rhombohedral ThMg4As4 in R-3m, #166 by r²SCAN+rVV10 => density 5.15 g/cm³, energy above competing phases 46 meV/atom, cohesive energy 3.81 eV/atom
wurtzite BN, temperature: 300, grain: 20 by HSE06 => lattice thermal conductivity in its best direction at 300 K by the Boltzmann equation in HSE06 793.33 W/(m K), mean lattice thermal conductivity with one isotope of each element at 300 K by the Boltzmann equation in HSE06 1472.01 W/(m K), share of the heat-carrying phonons' scattering that is by four-phonon collisions at 300 K by the Boltzmann equation in HSE06 0.5 %, free path beyond which half of the heat is carried at 300 K by the Boltzmann equation in HSE06 342.6 nm, lattice thermal conductivity along a at 300 K by the Boltzmann equation in HSE06 793.33 W/(m K), lattice thermal conductivity along b at 300 K by the Boltzmann equation in HSE06 793.33 W/(m K); vs observed: BN (P63/mmc): thermal conductivity = 390 W/(m K) (polycrystal, in the basal plane, 295 K, steady state)
ZnNiO3 in R-3, temperature: 600, bands: hse06, doping: 21 by Boltzmann transport at a constant relaxation time (r²SCAN's bands fitted to HSE06's, with spin-orbit coupling) => Seebeck coefficient with 10²¹ holes per cm³ at 600 K from the bands alone 291 μV/K, conductivity mass with 10²¹ holes per cm³ at 600 K 3.91 mₑ, complexity factor with 10²¹ holes per cm³ at 600 K 4.2, peak power factor with holes at 600 K for 10 fs 61.0 μW/(cm K²), peak power factor with holes at 600 K for 10 fs along the best axis 64.1 μW/(cm K²), ratio of the best axis's peak power factor with holes at 600 K to the worst axis's at that doping 1.2
tetragonal NaCu2VS4 in P-42m, #111 by r²SCAN => volume 24.7 Å³ per atom